Crystal	Symmetry	Theory	Result	observed
Na2Li2NiCo2W2O11	C2, No. 5	r²SCAN+U	bulk modulus 68 GPa	-
LaCu3O2(CO3)	C2/m	r²SCAN+rVV10	D_calc 5.25 g/cc; energy relative to competing phases 95 meV per atom; atomisation energy per atom 5.49 eV/atom	-
Cu2Mn2WTe6	P-421m	HSE06 hybrid DFT	computed electronic band gap 1.30 eV	-
Fe3CoSb4	P2/m	r2SCAN meta-GGA	net magnetization 0.00 μ_B/atom	-
ZnSi2O5	Cccm, No. 66	r2SCAN meta-GGA	D_calc 2.89 g/cc; energy relative to competing phases 36 meV per atom; atomisation energy per atom 5.78 eV/atom	-
Mn2CrOsO6	R3	r²SCAN+U	maximum local magnetic moment 4.10 μB; net magnetization 1.10 T; min(E_non-FM) − EFM -138 meV per magnetic atom	-
NaSb (1 0 0)	P21/c, No. 14	r²SCAN+rVV10	IP 3.57 eV	-
FeCrO3	Pnma	r²SCAN+U	atomic volume 10.8 Å^3/atom	-
Co2Fe6VO8(PO4)3	Pm	r²SCAN+U	atomic volume 11.3 Å^3/atom	-
CoTcO3	R32, No. 155	r2SCAN meta-GGA	ΔEf -1.42 eV/atom	-
La2FeMoO6	P21/c, No. 14	HSE06 hybrid DFT	net magnetization 0.80 μ_B/atom	-
In2MoO6	P212121, No. 19	r2SCAN meta-GGA	atomic volume 12.3 Å^3/atom	-
delafossite AgCrO2	R-3m	r²SCAN+U	D_calc 6.63 g/cc	density 6850 kg/m³
TiInC	Cmcm, No. 63	r2SCAN meta-GGA	atomic volume 15.4 Å^3/atom	-
Zn4SnGe4As6Te	F-43m, No. 216	r2SCAN meta-GGA	modulus of rigidity (G) 39 GPa; modulus of elasticity 97 GPa	-
orthorhombic bismuth niobate	-	r2SCAN meta-GGA	computed minimum direct band gap 3.54 eV	BiNbO4 (P-1): optical gap 3.36 eV (at an unstated temperature, by diffuse reflectance, on a polycrystal)